First-principles data

K2P2Si (space group Ibam, #72)
functional: HSEsol
calculated minimum vertical gap between the valence and conduction bands: 2.51 eV
calculated density: 2.11 g/cc

Br5CsI2Mo2 (space group I4_1/amd, #141)
functional: r²SCAN+U+rVV10
calculated minimum vertical gap between the valence and conduction bands: 1.65 eV

NaO2Ta (space group P-6m2, #187)
functional: hybrid DFT (HSE06)
calculated minimum vertical gap between the valence and conduction bands: 2.72 eV
calculated density: 9.01 g/cc

Be3(BO3)F3 (space group Cmc21)
functional: DFT (r2SCAN)
calculated minimum vertical gap between the valence and conduction bands: 7.52 eV

BaSrSi2O6 (space group C2/c)
functional: hybrid DFT (HSE06)
calculated minimum vertical gap between the valence and conduction bands: 6.48 eV

Al2MgSbSe4 (space group P-3m1, #164)
functional: r²SCAN+rVV10
calculated minimum vertical gap between the valence and conduction bands: 0.83 eV

Fe3O4 (space group C2/c, #15)
functional: r²SCAN+U
calculated minimum vertical gap between the valence and conduction bands: 2.02 eV

Y4InN5 (space group R-3m)
functional: hybrid DFT (HSE06)
calculated minimum vertical gap between the valence and conduction bands: 2.16 eV

NaMn2AlO6 (space group C2/m)
functional: hybrid DFT (HSE06)
calculated minimum vertical gap between the valence and conduction bands: 4.26 eV

Al2CaS4 (space group Pc, #7)
functional: hybrid DFT (HSE06)
calculated minimum vertical gap between the valence and conduction bands: 4.92 eV
observed: Al2CaS4 (Fddd): band gap = 4.83 eV (single crystal, 13 K, optical absorption)

Li5S13Sc3Zn6 (space group P3m1, #156)
functional: DFT (r2SCAN)
calculated minimum vertical gap between the valence and conduction bands: 2.58 eV

Ac2LiO6Ta (space group P2_1/c, #14)
functional: DFT (r2SCAN)
calculated minimum vertical gap between the valence and conduction bands: 4.70 eV

K2O (space group Fd-3m)
functional: hybrid DFT (HSE06)
calculated minimum vertical gap between the valence and conduction bands: 1.03 eV
calculated density: 1.66 g/cc
formation energy ΔEcp relative to the most competing phases: 91 meV per atom
observed: K2O (CaF2 type, Fm-3m): density = 2.32 g/cm³

Ba3Pb4Se2Te5 (space group R3m, #160)
functional: hybrid DFT (HSE06)
calculated minimum vertical gap between the valence and conduction bands: 1.44 eV

O6TeTm2 (space group P-31m, #162)
functional: r²SCAN+rVV10
remark: 4f levels left out
calculated minimum vertical gap between the valence and conduction bands: 3.42 eV

FeLiSe2 (space group I-42d, #122)
functional: hybrid DFT (HSE06)
calculated minimum vertical gap between the valence and conduction bands: 2.31 eV
calculated density: 3.92 g/cc